DFT results

| formula | symmetry | functional | remark | volume per atom [Å3/atom] | experiment |
|---|---|---|---|---|---|
| orthorhombic Sc₂ZrNiAu₂Al₃ | No. 38 | DFT (PBEsol) | - | 17.2 | - |
| monoclinic Sc₈Ir₂CuAu₃In₂ | No. 6 | HSE06 hybrid DFT | - | 19.2 | - |
| YZrZn2 | P4/mmm | r2SCAN meta-GGA | - | 20.3 | - |
| hexagonal PtAuAg₂ | No. 187 | MACE-MPA-0 (machine-learned potential) | - | 17.1 | - |
| orthorhombic Ba₄MnCuSi₆ | No. 42 | r2SCAN meta-GGA | not the ground state | 26.0 | - |
| rhombohedral Mg₄Pt₃ | No. 166 | DFT (PBEsol) | - | 17.3 | - |
| monoclinic ordered Hf₀.₇₅Ti₀.₂₅SSe | No. 8 | r2SCAN+D3(BJ) | - | 23.1 | - |
| tetragonal Cs₂RbNbOF₅ | No. 107 | r2SCAN meta-GGA | - | 20.8 | - |
| orthorhombic Ti₃WSi₄ | No. 47 | r2SCAN meta-GGA | - | 14.4 | - |
| monoclinic Sb₂AsSe₂ | No. 12 | r2SCAN+D3(BJ) | - | 26.4 | - |
| V2CO | Cmcm | DFT (PBEsol) | - | 9.0 | - |
| monoclinic CaMnF₆ | No. 12 | r2SCAN+rVV10 | doubtful: it relaxed to a cell whose proportions differ from the given one's by over 8% | 14.4 | - |
| cubic perovskite SrRuO₃ | - | r2SCAN meta-GGA | - | 12.2 | SrRuO3 (Pnma): volume 12.08 Å³/atom (diffraction) |
| orthorhombic MnPd₄Zn₃ | No. 47 | r2SCAN+rVV10 | - | 14.0 | - |
| trigonal SrInSnH | No. 156 | AM05 | - | 24.0 | - |
| CdZn4SeTe4 | Imm2 | r2SCAN meta-GGA | - | 28.6 | - |